{"formula": "eta2-AlCu(100) slab", "sg": "#12", "case": "slab thickness = 15.9 Å", "xc": "MACE-MPA-0 (machine-learned potential)", "surface energy γ [J m-2]": 1.42}
{"formula": "CsNiCl3-type cesium cadmium bromide", "xc": "RPBE", "calculated VBM–CBM gap [eV]": 3.13, "lab value": "optical gap 4.1 eV (experimental value quoted from earlier work)"}
{"formula": "GaAl2As2Sb", "sg": "P3m1", "case": "neutral Al-on-Sb antisite, 24-atom cell, from the pure elements", "xc": "r2SCAN meta-GGA", "remark": "doubtful", "formation energy E_f [eV]": 2.17}
{"formula": "orthorhombic TaNbO5", "sg": "#26", "case": "Hf atom occupying a Ta lattice site (Hf_Ta), substituted fraction x = 1/4", "xc": "GGA-PBEsol", "highest spin magnetic moment among all atomic sites [μB]": 0.132}
{"formula": "ε-dititanium nitride", "xc": "DFT-LDA", "DOS within ~0.4 eV of EF [states/eV per atom]": 0.527}
{"formula": "Ba2Sn", "sg": "Pnma", "case": "(010) surface, 11.1 Å film", "xc": "GGA-PBEsol", "conduction band minimum below the vacuum level [eV]": 2.26}
{"formula": "α-bismuth selenide", "case": "2D sheet, 2L", "xc": "r2SCAN+D3(BJ)", "conduction band minimum below the vacuum level [eV]": 5.02}
{"formula": "1T-platinum diselenide", "case": "Nb atom occupying a Pt lattice site (Nb_Pt), substituted fraction x = 1/9", "xc": "rev-vdW-DF2", "substitutional energy [eV]": -0.35}
{"formula": "monoclinic BiSbTe3", "sg": "#11", "case": "2D sheet, 1-layer", "xc": "HSE06@PBE", "calculated VBM–CBM gap [eV]": 1.27}
{"formula": "tetragonal rutile tin dioxide", "xc": "DFT-LDA", "mean atomic volume [Å3/atom]": 12.2, "lab value": "volume 11.92 Å³/atom (diffraction)"}
{"formula": "monoclinic BiSbSeTe2", "sg": "#12", "case": "2D sheet, 1-layer", "xc": "HSE06@PBE", "ionization energy [eV]": 5.31}
{"formula": "zinc telluride", "case": "Al atom occupying a Zn lattice site (Al_Zn), with 3.7% aluminum", "xc": "GGA-PBE", "calculated max. energy gap near EF [eV]": 1.017, "calculated energy of the lowest unoccupied state relative to the highest occupied state [eV]": 0.000, "lab value": "undoped ZnTe (F-43m): band gap 2.26 eV (bulk)"}
{"formula": "trigonal ordered GaSe0.875S0.125", "sg": "#156", "case": "neutral Se vacancy (V_Se) (site 4 of 7), vs. pure elements, 48 atoms/cell", "xc": "PBE+D3(BJ)", "formation energy E_f [eV]": 2.77}
{"formula": "monoclinic VMoPt4", "sg": "#12", "xc": "MACE-MPA-0 (machine-learned potential)", "polycrystalline shear modulus in the Voigt-Reuss-Hill approximation [GPa]": 121.4, "isotropic Young's modulus in the Voigt–Reuss–Hill (VRH) scheme [GPa]": 316.4}
{"formula": "tetragonal Ba4BiSb(100) slab", "sg": "#107", "case": "slab thickness = 10.7 Å", "xc": "PET-MAD-S 1.6 (machine-learned potential)", "surface energy γ [J m-2]": 0.40}
{"formula": "LiAgCl2", "sg": "I41/amd", "case": "Ni substituting for Ag, 1 in 8", "xc": "GGA-PBE", "total spin moment ms of the cell [μB]": 1, "highest spin magnetic moment among all atomic sites [μB]": 0.835}